Calculated properties

At the G0W0 from r2SCAN (with r2SCAN's spin-orbit coupling added) level, ScGaO3 in R3c shows a theoretical lowest direct G₀W₀ quasiparticle gap including SOC of 6.23 eV and a theoretical energy difference between the lowest direct and fundamental quasiparticle gaps (G₀W₀ including spin–orbit coupling) of 0.00 eV.

According to r²SCAN, Na4NbO4 in I-42m has a theoretical density of 2.81 g/cm³, an energy above the convex hull of competing phases of 229 meV/atom, an energy of cohesion of 4.39 eV per atom and a DOS at the Fermi level of 0.17 per eV per atom.

At the Boltzmann equation in r2SCAN level, AlLuGeO5 in #55 (temperature: 300) shows a lattice thermal conductivity (κxx + κyy + κzz)/3 at 300 K (r2SCAN, BTE) of 7.98 W m-1 K-1, a lattice thermal conductivity along the least conductive direction at 300 K (r2SCAN) of 6.80 W m-1 K-1, a r2SCAN Boltzmann-transport lattice thermal conductivity anisotropy (highest/lowest direction) at 300 K of 1.27, a ⟨Γ/ω⟩ (phonon BTE, r2SCAN, 300 K) of 1.59 % and a fraction of the phonon thermal conductivity carried by interband tunneling at 300 K (r2SCAN BTE) of 7.70 %.

According to r2SCAN+rVV10, ordered SnSb0.5As1.5 in #44 has an E_form of -0.04 eV per atom.

According to r2SCAN+U, FeCs2O4 in #62 (remark: the magnetic order is undecided) has a magnetic moment per atom of 0.29 μ_B/atom.

According to r2SCAN+rVV10, PtSb2Te5 in #166 has an E_form of -0.21 eV per atom.

According to r²SCAN, Mg3Sb2 in I41/acd has an incompressibility of 41 GPa. In the lab, Mg3Sb2 (P-3m1) shows a bulk modulus of 36.4 GPa (resonant ultrasound spectroscopy).

At the r²SCAN level, a (100) slab of Nb3RbSe3 in #11 shows a surface energy γ of 0.20 J m-2.